{"formula": "chalcopyrite-type CuPN2", "case": "+2.4% biaxial strain in the (001) plane, other dimensions held", "xc": "r²SCAN", "50th-percentile optical transition energy [eV]": 8.144, "strain energy [meV/atom]": 14.14, "average of the two in-plane principal stresses (tension taken as positive) [GPa]": 9.921}
{"formula": "PtPdSi2", "sg": "P4/mmm", "xc": "TM", "volume [A^3/atom]": 13.9}
{"formula": "PuNTe", "sg": "P4/nmm", "case": "+1% biaxial strain in the (001) plane", "xc": "PBEsol", "cell parameter a [Å]": 3.896, "cell parameter along the c axis [Å]": 7.289, "volumetric mass density [g/cc]": 11.58, "mean nearest-neighbour (NN) spacing [Å]": 2.549, "shortest N–X distance (X in the first shell) [Å]": 2.230, "largest N–ligand distance in the first coordination shell [Å]": 2.230}
{"formula": "SrAg4Zn", "sg": "P-6m2", "case": "+2% biaxial strain in the (0001) plane", "xc": "HSE06", "remark": "doubtful", "DOS within ~0.2 eV of EF [states/eV per atom]": 0.390}
{"formula": "Rb2Ag2TiSe4", "sg": "C222", "xc": "PET-MAD-S 1.6 (machine-learned potential)", "remark": "without LO-TO splitting", "highest-frequency Γ mode without LO–TO splitting [1/cm]": 317}
{"formula": "FePTe", "sg": "P21/c", "xc": "PET-OMat-S (machine-learned potential)", "bulk modulus B [GPa]": 135}
{"formula": "TiMoTaC3", "sg": "P3m1", "case": "-3% uniaxial strain along [0001]", "xc": "M11-L", "DOS within ~0.2 eV of EF [states/eV per atom]": 0.417}
{"formula": "Pb4STe3", "sg": "R-3m", "case": "R3m order with 25% unlike pairs", "xc": "PBEsol", "formation enthalpy [eV per atom]": -0.40}
{"formula": "Zr2SOH2Br2", "sg": "Pm", "case": "+1.2% shear strain between [100] and [010]", "xc": "DD-r2SCANH", "strong-absorption edge at α = 10 × 10⁴ cm⁻¹ [eV]": 4.014, "reflectance at 589 nm [%]": 18.02, "refractive index at 589 nm": 2.475, "absorption index k at 589 nm": 0.000, "refractive index at 193 nm": 2.686, "absorption index k at 193 nm": 1.557}
{"formula": "FeOI", "sg": "P2/c", "xc": "AK13", "net magnetic moment μ [μ_B/atom]": 0.00}
{"formula": "Mn2AlGa", "sg": "P4/mmm", "xc": "PBEsol", "lowest Γ-point phonon frequency excluding acoustic modes (imaginary reported as negative) [1/cm]": 191.8}
{"formula": "Rb2PdH6", "sg": "Fm-3m", "xc": "PBEsol", "lowest Γ-point phonon frequency excluding acoustic modes (imaginary reported as negative) [1/cm]": 74.94}
{"formula": "Sr2Au2Bi", "sg": "P4/mbm", "xc": "HSEsol", "volume [A^3/atom]": 27.8}
{"formula": "WO2", "sg": "I4_1/amd", "xc": "LDA", "DOS within ~0.2 eV of EF [states/eV per atom]": 0.264, "total energy with respect to the rutile-type structure [meV/atom]": 114.8}
{"formula": "Fe2PtPdNi2", "sg": "P4/mmm", "xc": "r²SCAN", "bulk modulus B [GPa]": 200}
{"formula": "Cr2BiTe6", "sg": "P-31m", "case": "spins ferromagnetic", "xc": "HSE06", "calculated band gap Eg [eV]": 0.00}
{"formula": "MgLa3N", "sg": "Pmmm", "case": "-2% biaxial strain in the (010) plane", "xc": "r²SCAN", "largest N–ligand distance in the first coordination shell [Å]": 2.620, "strain perpendicular to the (010) plane [%]": 1.326}
{"formula": "PbPr2Sc2O7", "sg": "I4/mmm", "case": "at 6 GPa", "xc": "HSE06", "largest local spin magnetic moment μ_spin [Bohr magnetons]": 1.900}
{"formula": "NiIr3Ga4", "sg": "Im-3m", "xc": "r²SCAN", "DOS within ~0.2 eV of EF [states/eV per atom]": 0.519}
{"formula": "Li4HF3", "sg": "Pm-3m", "case": "+0.75% uniaxial strain along [111]", "xc": "PET-MAD-S 1.6+D3(BJ) (machine-learned potential)", "volume [A^3/atom]": 7.8}
{"formula": "RbKZnTe", "sg": "F-43m", "case": "on the lattice of RbKHgTe", "xc": "RS-DDH", "calculated smallest valence-to-conduction band gap at the same k-point [eV]": 2.468}
{"formula": "α-cristobalite SiO2", "measured": "SiO2 (amorphous): electron mass = 0.5 m_e (film, tunnelling effective mass, thermally grown thin oxide, Fowler-Nordheim tunnelling)", "xc": "GLLB-SC", "electron effective mass [m_0]": 0.58}
{"formula": "AgCuS6", "sg": "C2/m", "xc": "rev-vdW-DF2", "DOS within ~0.2 eV of EF [states/eV per atom]": 0.351}
{"formula": "MgBeZn2Se4", "sg": "C2", "xc": "r²SCAN", "volume [A^3/atom]": 22.0}
{"formula": "Ag5Te2Cl", "sg": "C2/m", "measured": "Ag5Te2Cl (P21/c): volume = 22.66 Å³/atom (diffraction)", "xc": "HSE06", "volume [A^3/atom]": 27.1}
{"formula": "CsNaO2", "sg": "C2/c", "xc": "LDA", "remark": "doubtful: it includes the strain energy of another functional's geometry", "formation enthalpy [eV per atom]": -1.35}
{"formula": "Hf3ZrS3Se5", "sg": "Cm", "xc": "LDA", "calculated smallest valence-to-conduction band gap at the same k-point [eV]": 0.373}
{"formula": "La2LuNiAl3Ge2", "sg": "Amm2", "xc": "r2SCAN+rVV10", "calculated band gap Eg [eV]": 0.00}
{"formula": "In3AlP4", "sg": "Cmmm", "measured": "In3AlP4 (alloy, P63mc): band gap = 2.05 eV (nanostructure, 300 K, cathodoluminescence)", "xc": "HSE06", "calculated band gap Eg [eV]": 0.00}
{"formula": "Hf5Ni3", "sg": "P4/mmm", "xc": "SevenNet-0 (machine-learned potential)", "volume [A^3/atom]": 17.6}
{"formula": "Zr2Te", "sg": "Cmcm", "xc": "rev-vdW-DF2", "DOS within ~0.2 eV of EF [states/eV per atom]": 0.724}
{"formula": "CoPd2Ni9", "sg": "I4/mmm", "case": "I4/mmm order with 56% unlike pairs", "xc": "MACE-MPA-0 (machine-learned potential)", "volume [A^3/atom]": 11.7}